Formula & Space group & Theory & Result & measured \\
\hline
Hf$_2$SiAsTe$_2$ & P$\bar{4}$m2 & r²SCAN & Drude plasma frequency calculated with r2SCAN 3.89 eV; electrical resistivity of a square nanowire 8 nm wide at 300 K (r2SCAN) 25.2 μΩ·cm; phonon contribution to the resistivity at 77 K (Ziman formula, r2SCAN meta-GGA) 2.24 μΩ·cm; r2SCAN phonon-limited TCR at 300 K 0.38 % per K; Drude relaxation time at 300 K (r2SCAN) 19.6 fs; ρ$_{max}$/ρ$_{min}$ over crystal directions in r2SCAN 36.39 & - \\
Al$_9$Co$_2$Ba & P6/mmm & r²SCAN & Drude plasma frequency calculated with r2SCAN 3.15 eV; electrical resistivity of a square nanowire 8 nm wide at 300 K (r2SCAN) 25.2 μΩ·cm; phonon contribution to the resistivity at 77 K (Ziman formula, r2SCAN meta-GGA) 1.72 μΩ·cm; r2SCAN phonon-limited TCR at 300 K 0.39 % per K; electron momentum relaxation time at 300 K (Drude model) 34.0 fs; ρ$_{max}$/ρ$_{min}$ over crystal directions in r2SCAN 2.36 & - \\
Re$_3$NaO$_9$ & P$\bar{3}$m1 & r²SCAN & Drude plasma frequency calculated with r2SCAN 5.78 eV; electrical resistivity of a square nanowire 8 nm wide at 300 K (r2SCAN) 20.5 μΩ·cm; electron-phonon resistivity at 77 K in the Ziman approximation 0.40 μΩ·cm; r2SCAN phonon-limited TCR at 300 K 0.543 % per K; Drude relaxation time at 300 K (r2SCAN) 23.6 fs; ρ$_{max}$/ρ$_{min}$ over crystal directions in r2SCAN 1.08 & - \\
Ba2Bi & I4/mmm & r²SCAN & Drude plasma frequency calculated with r2SCAN 1.79 eV; electrical resistivity of a square nanowire 8 nm wide at 300 K (r2SCAN) 136.3 μΩ·cm; phonon contribution to the resistivity at 77 K (Ziman formula, r2SCAN meta-GGA) 27.80 μΩ·cm; r2SCAN phonon-limited TCR at 300 K 0.34 % per K; Drude relaxation time at 300 K (r2SCAN) 13.1 fs; ratio of the largest to the smallest principal resistivity 12.58 & - \\
Y2PPo & R-3m & r²SCAN & Drude plasma frequency calculated with r2SCAN 3.57 eV; electrical resistivity of a square nanowire 8 nm wide at 300 K (r2SCAN) 42.3 μΩ·cm; phonon contribution to the resistivity at 77 K (Ziman formula, r2SCAN meta-GGA) 5.33 μΩ·cm; r2SCAN phonon-limited TCR at 300 K 0.36 % per K; electron momentum relaxation time at 300 K (Drude model) 11.5 fs; ρ$_{max}$/ρ$_{min}$ over crystal directions in r2SCAN 3.91 & - \\
lanthanum diiodide (LaI$_2$) & I4/mmm & r²SCAN & Drude plasma frequency calculated with r2SCAN 2.35 eV; electrical resistivity of a square nanowire 8 nm wide at 300 K (r2SCAN) 59.5 μΩ·cm; phonon contribution to the resistivity at 77 K (Ziman formula, r2SCAN meta-GGA) 13.95 μΩ·cm; r2SCAN phonon-limited TCR at 300 K 0.34 % per K; Drude relaxation time at 300 K (r2SCAN) 13.4 fs; ratio of the largest to the smallest principal resistivity 24.33 & - \\
fcc yttrium(II) hydride & - & r²SCAN & Drude plasma frequency calculated with r2SCAN 4.75 eV; electrical resistivity of a square nanowire 8 nm wide at 300 K (r2SCAN) 26.8 μΩ·cm; electron-phonon resistivity at 77 K in the Ziman approximation 2.08 μΩ·cm; r2SCAN phonon-limited TCR at 300 K 0.415 % per K; Drude relaxation time at 300 K (r2SCAN) 13.6 fs; ρ$_{max}$/ρ$_{min}$ over crystal directions in r2SCAN 1 & YH2 (Fm-3m): plasma energy = 4.45 eV (film, ellipsometry) \\
TiScB$_4$ & P6/mmm & r²SCAN & Drude plasma frequency calculated with r2SCAN 5.33 eV; electrical resistivity of a square nanowire 8 nm wide at 300 K (r2SCAN) 18.1 μΩ·cm; phonon contribution to the resistivity at 77 K (Ziman formula, r2SCAN meta-GGA) 0.16 μΩ·cm; r2SCAN phonon-limited TCR at 300 K 0.56 % per K; Drude relaxation time at 300 K (r2SCAN) 24.2 fs; ρ$_{max}$/ρ$_{min}$ over crystal directions in r2SCAN 1.18 & - \\
PtTh & Cmcm & r²SCAN & Drude plasma frequency calculated with r2SCAN 5.13 eV; electrical resistivity of a square nanowire 8 nm wide at 300 K (r2SCAN) 24.8 μΩ·cm; phonon contribution to the resistivity at 77 K (Ziman formula, r2SCAN meta-GGA) 3.26 μΩ·cm; r2SCAN phonon-limited TCR at 300 K 0.34 % per K; Drude relaxation time at 300 K (r2SCAN) 12.6 fs; ρ$_{max}$/ρ$_{min}$ over crystal directions in r2SCAN 1.22 & - \\
Sn$_2$Au$_7$Rb$_4$ & R$\bar{3}$m & r²SCAN & Drude plasma frequency calculated with r2SCAN 2.42 eV; electrical resistivity of a square nanowire 8 nm wide at 300 K (r2SCAN) 99.4 μΩ·cm; phonon contribution to the resistivity at 77 K (Ziman formula, r2SCAN meta-GGA) 20.27 μΩ·cm; r2SCAN phonon-limited TCR at 300 K 0.339 % per K; Drude relaxation time at 300 K (r2SCAN) 9.5 fs; ρ$_{max}$/ρ$_{min}$ over crystal directions in r2SCAN 1.83 & - \\
antiperovskite La3AlN & Pm-3m & r²SCAN & Drude plasma frequency calculated with r2SCAN 3.27 eV; electrical resistivity of a square nanowire 8 nm wide at 300 K (r2SCAN) 59.1 μΩ·cm; phonon contribution to the resistivity at 77 K (Ziman formula, r2SCAN meta-GGA) 7.16 μΩ·cm; r2SCAN phonon-limited TCR at 300 K 0.36 % per K; Drude relaxation time at 300 K (r2SCAN) 11.2 fs; ρ$_{max}$/ρ$_{min}$ over crystal directions in r2SCAN 1 & - \\
RuZr$_6$Sb$_2$ & P$\bar{6}$2m & r²SCAN & Drude plasma frequency calculated with r2SCAN 2.99 eV; electrical resistivity of a square nanowire 8 nm wide at 300 K (r2SCAN) 66.8 μΩ·cm; phonon contribution to the resistivity at 77 K (Ziman formula, r2SCAN meta-GGA) 23.72 μΩ·cm; r2SCAN phonon-limited TCR at 300 K 0.35 % per K; Drude relaxation time at 300 K (r2SCAN) 4.5 fs; ratio of the largest to the smallest principal resistivity 4.07 & - \\
Pt$_3$Mg & Pm$\bar{3}$m & r²SCAN & Drude plasma frequency calculated with r2SCAN 6.68 eV; electrical resistivity of a square nanowire 8 nm wide at 300 K (r2SCAN) 21.2 μΩ·cm; phonon contribution to the resistivity at 77 K (Ziman formula, r2SCAN meta-GGA) 2.49 μΩ·cm; phonon-limited (1/ρ)(dρ/dT) at T = 300 K 0.35 % per K; Drude relaxation time at 300 K (r2SCAN) 8.4 fs; ρ$_{max}$/ρ$_{min}$ over crystal directions in r2SCAN 1 & - \\
V6ReGa & Pm-3 & r²SCAN & Drude plasma frequency calculated with r2SCAN 3.21 eV; electrical resistivity of a square nanowire 8 nm wide at 300 K (r2SCAN) 61.2 μΩ·cm; phonon contribution to the resistivity at 77 K (Ziman formula, r2SCAN meta-GGA) 4.76 μΩ·cm; r2SCAN phonon-limited TCR at 300 K 0.39 % per K; Drude relaxation time at 300 K (r2SCAN) 10.0 fs; ρ$_{max}$/ρ$_{min}$ over crystal directions in r2SCAN 1 & - \\
Ni$_2$LaSi$_2$ & I4/mmm & r²SCAN & Drude plasma frequency calculated with r2SCAN 4.64 eV; electrical resistivity of a square nanowire 8 nm wide at 300 K (r2SCAN) 26.9 μΩ·cm; phonon contribution to the resistivity at 77 K (Ziman formula, r2SCAN meta-GGA) 4.40 μΩ·cm; r2SCAN phonon-limited TCR at 300 K 0.36 % per K; Drude relaxation time at 300 K (r2SCAN) 8.6 fs; ρ$_{max}$/ρ$_{min}$ over crystal directions in r2SCAN 1.72 & - \\
Pd$_3$ScH & Pm$\bar{3}$m & r²SCAN & Drude plasma frequency calculated with r2SCAN 2.32 eV; electrical resistivity of a square nanowire 8 nm wide at 300 K (r2SCAN) 63.7 μΩ·cm; phonon contribution to the resistivity at 77 K (Ziman formula, r2SCAN meta-GGA) 3.02 μΩ·cm; phonon-limited (1/ρ)(dρ/dT) at T = 300 K 0.419 % per K; Drude relaxation time at 300 K (r2SCAN) 30.7 fs; ρ$_{max}$/ρ$_{min}$ over crystal directions in r2SCAN 1 & - \\